DFT results

crystal & space group & case & measured & theory & remark & highest zone-center phonon [cm-1] \\
\hline
rock salt cesium iodide & - & -3% isotropic strain within the (001) plane & unstrained CsI (Pm-3m): highest zone-centre phonon 63.71 cm⁻¹ (measured phonon dispersion) & LAK & without LO-TO splitting & 86 \\
B$_2$NAs & P$\bar{6}$m2, no. 187 & cell parameters taken from B$_2$NP & - & vdW-DF-C09 & without LO-TO splitting & 1355 \\
HfSi4Ge5 & Cm & - & - & PET-OMat-S (machine-learned potential) & without LO-TO splitting & 448 \\
In$_2$NAs & P3m1, no. 156 & cell parameters taken from In$_2$NP & - & CHGNet 0.3.0 (machine-learned potential) & without LO-TO splitting & 336 \\
CSi$_5$N$_8$ & R$\bar{3}$m, no. 166 & - & - & MACE-MPA-0 (machine-learned potential) & without LO-TO splitting & 934 \\
tantalum ditelluride & - & two-dimensional (2D) nanosheet, isotropic in-plane strain of +4.5% & - & r²SCAN & without LO-TO splitting & 185 \\
aluminum nitride & - & two-dimensional (2D) nanosheet, isotropic in-plane strain of +1.6% & - & GGA-PBE & without LO-TO splitting & 795 \\
rock salt zirconium nitride & Fm$\bar{3}$m, no. 225 & - & - & revPBE & without LO-TO splitting & 472 \\
MoSeTe & P-6m2 & +3.6% biaxial strain in the (0001) plane, other dimensions held & - & rev-vdW-DF2 & without LO-TO splitting & 314 \\
ordered MoS$_{0.5}$Se$_{1.5}$ & - & two-dimensional (2D) nanosheet, uniaxial ε = +1% along the shortest lattice translation & - & GFN1-xTB (tight binding) & without LO-TO splitting & 354 \\
GeSi7 & Pmm2 & at 4 GPa & - & GGA-PBEsol & without LO-TO splitting & 523 \\
CaGaSiH & P3m1, no. 156 & - & - & GGA-PBE & doubtful; without LO-TO splitting & 1138 \\
Ga4TeSeS2 & P3m1 & +1.6% biaxial strain in the (0001) plane & - & PBE+D3(BJ) & without LO-TO splitting & 316 \\
NaNO2 & Imm2 & +1.6% uniaxial strain along [001] & unstrained NaNO2 (Imm2): highest zone-centre phonon 1327 cm⁻¹ (powder, Raman) & GGA-PBEsol & without LO-TO splitting & 1341 \\
MgCd$_2$SeTe$_2$ & P3m1, no. 156 & - & - & GGA-PBEsol & without LO-TO splitting & 246 \\
BiTeI & - & sheet & - & LDA & without LO-TO splitting & 164 \\
ordered MoSe$_{1.5}$Te$_{0.5}$ & P3m1, no. 156 & (0001) biaxial strain, ε$_∥$ = +2.4%, ε$_⊥$ = 0 & - & PBE+D3(BJ) & without LO-TO splitting & 334 \\
CdHgTe2 & P-4m2 & - & - & r²SCAN & without LO-TO splitting & 143 \\
RuLaCa2O6 & R-3 & - & - & GGA-PBEsol & not the ground state; without LO-TO splitting & 695 \\
beta-molybdenum disilicide & P6$_2$22, no. 180 & +3.6% isotropic strain within the (0001) plane & unstrained MoSi2 (I4/mmm): highest zone-centre phonon 440 cm⁻¹ (Raman scattering) & GGA-PBE & without LO-TO splitting & 405 \\
B1 lead sulfide & - & uniaxially strained by +2.4% along [001] & unstrained PbS (Fm-3m): highest zone-centre phonon 65 cm⁻¹ (at 300 K) & PET-OMat-S (machine-learned potential) & without LO-TO splitting & 42 \\
ordered Sn$_{0.5}$Ge$_{0.25}$Si$_{0.25}$O$_2$ & Cmm2, no. 35 & +1.5% isotropic strain within the (010) plane & - & rigid-ion Morse (force field) & without LO-TO splitting & 927 \\
CsCu$_3$O$_2$ & P$\bar{3}$m1, no. 164 & - & - & GGA-PBE & without LO-TO splitting & 593 \\
ordered Ba$_{0.5}$Sr$_{0.5}$HfO$_3$ & Imm2, no. 44 & external pressure of 20 GPa & - & GGA-PBEsol & without LO-TO splitting & 905 \\